compound, space group, system, functional, remark, result, measured
Co3ZrSi2, C2/m, "neutral Si vacancy defect (7-fold site), 36-atom cell, chemical potentials of the pure elements", DFT-PBEsol, -, defect formation energy 3.57 eV, -
AlTa2C MAX phase, P63/mmc, "Si replacing C, 1/8 substitution", OFR2, -, average DOS within approximately ±0.4 eV of the Fermi level 0.340 states/eV per atom, -
V2ZrTa3Hf3, R3, -, DFT-r2SCAN, -, average DOS within approximately ±0.4 eV of the Fermi level 1.195 states/eV per atom, -
YCu3P2, P-3m1, "(11-20) surface, 3.9 Å film", DFT (LDA), -, ionisation energy 4.72 eV, -
NiCo4Fe3B4, Cmm2, "Mn replacing Fe (next to 4 B, 8 Co, 1 Fe and 2 Ni), 1/9 substitution", DFT-PBEsol, -, substitution energy -0.05 eV, -
NdRu2Ge2, I4/mmm, "(100) surface, 4.2 Å film", DFT-PBEsol, -, average DOS within approximately ±0.2 eV of the Fermi level 1.105 states/eV per atom, -
ZnCu2Y(100) slab, Pnma, t_film = 3.4 Å, HSE12+SOC, doubtful, average DOS within approximately ±0.2 eV of the Fermi level 0.507 states/eV per atom, -
GeBi4Te7, P-3m1, "Hg replacing Bi (site 1 of 2), 1/12 substitution", DFT-HSE06, "doubtful: the k-mesh, or the interpolation on it, may be too coarse", calculated largest energy gap near the Fermi level 0.921 eV, "undoped GeBi4Te7 (P-3m1): band gap = 0.21 eV (powder, temperature dependence of resistivity in the intrinsic region)"
A15 IrTi3, -, "Al replacing Ti, 1/24 substitution", DFT-r2SCAN, -, average DOS within approximately ±0.4 eV of the Fermi level 1.176 states/eV per atom, -
In2Ba3AsP3, Cm, -, DFT-PBEsol, -, alloy formation enthalpy from the C2/m parent compounds Ba3In2As4 and Ba3In2P4 11.96 meV atom⁻¹, -
TaNi7, Fm-3m, "neutral Ni vacancy (next to 12 Ni), 32-atom cell, Ta-rich", PET-OMat-S (machine-learned potential), -, defect formation energy 1.56 eV, -
AlGa3PAs3, Pmm2, "Cd replacing Ga (next to 3 As and 1 P), 1/12 substitution", DFT-r2SCAN, -, lattice parameter a 3.984 Å; cell length b 7.985 Å; lattice parameter c 5.637 Å; average of the 4 shortest interatomic distances from the doping site 2.571 Å; atomic volume change ΔΩ/Ω0 1.225 %, -
Cr4Nb3TaB8, Cm, -, DFT-r2SCAN, -, formation enthalpy -0.54 eV/atom, -
IrFe5(110) slab, P4/mmm, t_film = 7.9 Å, HISS, -, calculated E_gap 0.00 eV, -
FrKCl2, R-3m, -, DFT-HSE06, -, me* 0.40 m_0, -
Sr2SnO4 (distrontium stannate), P42/ncm, "Na replacing Sn, 1/4 substitution", DFT-r2SCAN, -, lattice parameter a 5.831 Å; lattice parameter c 12.54 Å; average of the 6 shortest interatomic distances from the doping site 2.211 Å; atomic volume change ΔΩ/Ω0 2.307 %, -
Zr3Ni2Si4, C2/m, "(010) surface, 7.8 Å film", DFT-HSE06, -, calculated E_gap 0.00 eV, -
NiPdPtFe(100) slab, I-4m2, t_film = 3.8 Å, DFT-PBEsol, -, average DOS within approximately ±0.2 eV of the Fermi level 1.047 states/eV per atom; spin polarization near the Fermi level -58.81 %; maximum atom-resolved spin moment 3.214 μ_B, -
Ce2Li3C4O12F, P63/mmc, -, PBEsol+SOC, -, average DOS within approximately ±0.4 eV of the Fermi level 0.723 states/eV per atom; maximum atom-resolved spin moment 0.892 μ_B; maximum absolute local orbital moment 1.046 μ_B, -
CsOsNO3, Pnma, -, DFT-r2SCAN, -, formation enthalpy -1.08 eV/atom, -
Ga3VTi4, I4/mmm, -, DFT-HSE06, -, calculated HOMO-LUMO gap 0.000 eV, -
PbS, P63/mmc, "(11-20) surface, 6.1 Å film", DFT-PBEsol, -, surface energy 0.55 J/m2, -
CoAl4, I4/mmm, "Si substituting for Al (12-fold site), 1 in 36", DFT-HSE06, -, average DOS within approximately ±0.4 eV of the Fermi level 0.335 states/eV per atom, -
BaZnO2 (barium zinc oxide), Pnma, "(100) facet, t_film = 6.0 Å", DFT-PBEsol, -, surface energy 0.81 J/m2, -
BiSnCu2Au2(100) slab, I4mm, t_film = 4.2 Å, DFT-PBEsol, -, calculated E_gap 0.00 eV, -
AlGaNSb(010) slab, Cc, t_film = 7.5 Å, HISS+SOC, -, E_vac − E_CBM 3.45 eV, -
Ba7Sb4O, C2/m, -, DFT-HSE06, -, average volume per atom 42.9 Å³/atom, -
La5B2N4O2, P-1, -, DFT-r2SCAN, -, average DOS within approximately ±0.4 eV of the Fermi level 0.243 states/eV per atom, -
Ni6LaGe4, P-6m2, "As replacing Ge (9-fold site), 1/12 substitution", PET-OMat-S (machine-learned potential), -, substitution energy 0.01 eV, -
Rb3KZn2Ge2, Pm, "neutral Ge vacancy (site 2 of 2), 32-atom cell, from the pure elements", PET-OMat-S (machine-learned potential), -, defect formation energy 1.55 eV, -
YbB12 (ytterbium dodecaboride), Fm-3m, "(001) facet, t_film = 7.5 Å", DFT-HSE06, doubtful: it includes the strain energy of another functional's geometry, surface energy 4.10 J/m2, -
Rh2CaGeP, I4mm, -, DFT-r2SCAN, -, lattice parameter a 4.056 Å; lattice parameter c 10.18 Å; density 6.931 g cm⁻³; average nearest-neighbor distance 2.528 Å; smallest interatomic separation 2.349 Å, -